First-principles data

Within DFT-HSE06, kesterite Cu2ZnSnSe4 in I-4 is found to have a calculated smallest direct gap of 0.793 eV. In experiments on Cu2ZnSnSe4 (I-4), the band gap is 0.93 eV (tetragonal (kesterite or stannite), 300 K, spectroscopic ellipsometry).

Within DFT-HSE06, As₂Mg₂Zn in P3m1 (-0.75% equibiaxial strain in (0001)) is found to have a calculated smallest direct gap of 1.605 eV.

Within PBEsol+D3(BJ), BeMg₃Se₄ in I4̄2m is found to have a calculated smallest direct gap of 2.800 eV.

Within r2SCAN+SOC, PbS₄Sn₂Zn in Cm (-1.5% equibiaxial strain in (100)) is found to have a calculated smallest direct gap of 1.411 eV.

Within DFT-PBEsol, boron nitride in F4̄3m (-0.5% equibiaxial strain in (111)) is found to have a calculated smallest direct gap of 8.721 eV. In experiments on BN (hexagonal (h-BN), P63/mmc), the smallest direct gap is 6.45 eV (film, doped, 300 K, photocurrent excitation spectroscopy).

Within PBEsol+U, MgZn4Se4Te in Cm is found to have a calculated smallest direct gap of 1.290 eV.

AlInN₂ in P3m1 (under uniaxial strain of +0.5% in the [0001] direction) was studied in DFT-PBEsol, where its calculated smallest direct gap equals 0.891 eV. As measured, Al0.5In0.5N (alloy, wurtzite, P63mc) has an optical gap of 2.56 eV (film, sputtered on sapphire, degenerate n-type 10^20-10^21 cm-3, Burstein-Moss shifted).

Within r2SCANh, hexabromodisilane in R3̄ (under 3 GPa) is found to have a calculated smallest direct gap of 5.271 eV.